DFT results

RbBr (Pm-3m), +2% biaxial strain in the (001) plane
functional: PBEsol+D3(BJ)
static dielectric constant: 7.0
experimental value: unstrained RbBr (Fm-3m): static permittivity 4.83 (300 K)

ZrHfO4 (P-4m2), +2% biaxial strain in the (001) plane
functional: SCAN
computed band gap: 4.38 eV

Al1 Cu2 O4 Sc1 (#12)
functional: DFT-PBE
bulk modulus: 147 GPa

Pb2 Se1 Te1 (#123), +0.75% uniaxial strain along [110]
functional: DFT-PBE
remark: doubtful: the gap is so narrow that the bands may be inverted
hole mass (harmonic mean over directions): 0.117 m_e

wurtzite GaN (P63mc), +3% biaxial strain in the (11-20) plane, other dimensions held
functional: GFN1-xTB (tight binding)
energy relative to the unstrained cell: 15.96 meV/atom
mean in-plane stress, positive in tension: 6.130 GPa

Al4 S1 Se2 Te1 (#156)
functional: PBE0@PBE
computed band gap: 1.99 eV

Cd5 Pb1 S2 Se4 (#8), +0.75% uniaxial strain along [010]
functional: PBE0
computed smallest direct gap: 2.878 eV

Al1 Ga1 In1 N3 (#156)
functional: PET-MAD-S 1.6+D3(BJ) (machine-learned potential)
volume: 12.3 Å³/atom

Co3 Fe1 Mn1 Pd3 (#10)
functional: DFT-PBEsol
volume: 12.5 Å³/atom

F3 Li2 Na1 (#10), +0.5% biaxial strain in the (010) plane
functional: DFT-PBEsol
mean electron effective mass: 0.72 m_e

Cr3 Mn1 Se4 (#10), +2.4% uniaxial strain along [100]
functional: DFT-r2SCAN
net magnetic moment: 0.10 μB/atom

Br2 F1 Na1 (#123)
functional: PW91
computed smallest direct gap: 0.570 eV

InGaAl2N4 (P3m1)
functional: PET-OMAD-S (machine-learned potential)
remark: without LO-TO splitting
highest zone-center phonon frequency: 793 cm-1

N5 Nb2 Ti3 (#166)
functional: MACE-MPA-0 (machine-learned potential)
shear modulus (Hill average): 140.1 GPa
Young's modulus (Hill average): 359.4 GPa
elastic constant C11: 466.6 GPa
elastic constant C12: 169.9 GPa
elastic constant C13: 215.6 GPa
elastic constant C33: 356.6 GPa

LiSbTi2S6 (R3), +0.75% uniaxial strain along [0001]
functional: SevenNet-l3i5 (machine-learned potential)
volume: 20.1 Å³/atom

Al1 Sc2 Zn1 (#123)
functional: DFT-PBEsol
density: 4.107 g/cm³
mean distance to the nearest neighbour: 2.866 Å
lattice constant a: 3.298 Å
lattice constant c: 6.778 Å
mean distance from the Sc site to its 12 nearest neighbours: 3.019 Å

Bi2S3 (bismuth(III) sulfide), two-dimensional crystal
functional: vdW-DF
ionization energy: 6.64 eV

As2 Mg4 Se1 (#187)
functional: revPBE+D3(BJ)
formation energy: -0.49 eV/atom

3C-SiC (F-43m), -3% biaxial strain in the (001) plane
functional: PBE+D3
volume: 10.0 Å³/atom
experimental value: unstrained SiC (F-43m): volume 10.35 Å³/atom (diffraction)

Au1 Cu1 Ni2 Sn4 (#10)
functional: DFT-PBEsol
formation energy: -0.23 eV/atom

TaTe4 (tantalum tetratelluride) (#124), -1.2% biaxial strain in the (001) plane
functional: DFT-PBEsol
volume: 27.9 Å³/atom
experimental value: unstrained TaTe4 (P4cc): volume 28.89 Å³/atom (diffraction)

beta′-TaRu
functional: DFT-PBE
remark: without LO-TO splitting
highest zone-center phonon frequency: 147 cm-1

Al2 Co6 Fe3 In1 (#71), -2.4% biaxial strain in the (001) plane
functional: DFT-PBEsol
net magnetic moment: 1.24 μB/atom

Al1 As4 In3 (#160), on the lattice of In3AlP4
functional: DFT-PBEsol
mean distance to the nearest neighbour: 2.477 Å
mean distance from the As site to its 4 nearest neighbours: 2.503 Å